Simulation summary

Task: estimate the HSE06 result for orthorhombic GeS.
Answer: calculated E_g (direct) 1.726 eV and 50th-percentile optical transition energy 4.922 eV
Measurements on it find a smallest direct gap of 1.59 eV (single crystal, 295 K, photoreflectance).

Task: estimate the HSE06 result for RbSc5Te4Se4 (Cm) (+1.2% biaxial strain in the (001) plane).
Answer: calculated E_g (direct) 1.579 eV

Q: What does HSE06 give for Br6CdPb2 (P-31m)?
A: The calculated E_g (direct) is 3.617 eV.

Task: estimate the evGW@r2SCAN result for C2H12F6N6Ti (C2/m) (+1.2% biaxial strain in the (001) plane).
Answer: calculated E_g (direct) 8.927 eV

Task: estimate the WC result for YTiTaO6 (P42nm).
Answer: calculated E_g (direct) 2.306 eV

Task: estimate the M06-SX result for CsNbO4Rb2 (I-42m) (+4.5% shear, axes [001] and [100]).
Answer: calculated E_g (direct) 5.032 eV

Task: estimate the DSH result for AlIn3N5Sc (Imm2).
Answer: calculated E_g (direct) 1.836 eV

Q: What does PBE0 give for C11H6ClO3P (P-1) (at p = 4.5 GPa)?
A: The calculated E_g (direct) is 3.841 eV.

Task: estimate the WC result for BaSiP2O8 (C2/m) (-2.4% biaxial strain in the (001) plane).
Answer: calculated E_g (direct) 5.668 eV

Q: What does r2SCAN give for Mg7S5SeTe (R3m)?
A: The calculated E_g (direct) is 1.631 eV.

Task: estimate the TPSSh result for AlGaInSb3 (Cm) (-1.5% [001] uniaxial strain) (remark: doubtful: the k-mesh, or the interpolation on it, may be too coarse).
Answer: calculated E_g (direct) 0.918 eV

Task: estimate the B3PW91 result for C2H12Tl2N2 (P21/c).
Answer: calculated E_g (direct) 5.069 eV